Calculated properties

| compound | symmetry | theory | remark | net magnetization [μB/atom] | experiment |
|---|---|---|---|---|---|
| Dy3Ni6Si2 | Im-3m | r²SCAN | 4f moments left out | 0.00 | - |
| Mg7FeSi4O16 | P-1 | r²SCAN+U | the magnetic order is undecided | 0.14 | - |
| NiGaGe | Cmce | r²SCAN | - | 0.00 | - |
| KAlSi | P63/mmc | r²SCAN | - | 0.00 | - |
| HfTi3N4 | Cmmm | r²SCAN | - | 0.00 | - |
| AlSe | P-62c | r²SCAN+rVV10 | - | 0.00 | - |
| RbBa3Zr4O12 | Im-3m | r²SCAN | the magnetic order is undecided | 0.05 | - |
| Mn3Fe2 | R-3m | r²SCAN | the magnetic order is undecided | 0.00 | - |
| CdCoS2 | I-42d | r²SCAN+rVV10 | - | 0.00 | - |
| Pd3B | Cmcm | r²SCAN | - | 0.00 | - |
| Fe3Co4Al | P4/mmm | r²SCAN | - | 1.87 | - |
| Zr2Ag2Al | P-3m1 | r²SCAN | - | 0.00 | - |
| Sc4V2O11 | P-1 | r²SCAN+U | - | 0.00 | - |
| ThB2C | R-3m | r²SCAN | - | 0.00 | - |
| Ho2Mn2O7 | P21 | r²SCAN+U | 4f moments left out; the magnetic order is undecided | 0.55 | Ho2Mn2O7 (Fd-3m): saturation moment per atom 1.127 μB (powder, SQUID saturation magnetisation at 5 K) |
| Mg4Ir7Si6 | Im-3m | r²SCAN | - | 0.00 | - |
| Ta7Se2S | P4/nmm | r²SCAN+rVV10 | - | 0.00 | - |
| Ti2SnO6 | Fddd | HSE | - | 0.00 | - |
| Na15AuMo8O32 | C2/m | r²SCAN | - | 0.00 | - |
| NaYTiNbO6F | P4122 | HSE | - | 0.00 | - |
| Cu2SiTe3 | Cc | r²SCAN | - | 0.00 | - |
| NbO2Br | Pnma | r²SCAN+rVV10 | - | 0.00 | - |
| La5Ni11 | R3m | r²SCAN | - | 0.00 | - |
| TaOI3 | P21/m | r²SCAN+rVV10 | - | 0.00 | - |
| clinopyroxene CaMgGe2O6 | - | r²SCAN | - | 0.00 | - |
| Ni3Rh2AgGa4Bi | P4/nmm | r²SCAN | - | 0.00 | - |
| Os2Be2SiPH | P1 | r²SCAN | - | 0.00 | - |
| Ti3Si3TeSe2 | Cmm2 | r²SCAN+rVV10 | - | 0.00 | - |
| La3CBi | Cmmm | r²SCAN | the magnetic order is undecided | 0.09 | - |
| Mn3V2O10 | C2/m | r²SCAN+rVV10 | - | 0.00 | - |
| Pd2AlGe2 | P-3m1 | r²SCAN | - | 0.00 | - |
| Li2La2Ge3 | Cmcm | r²SCAN | - | 0.00 | - |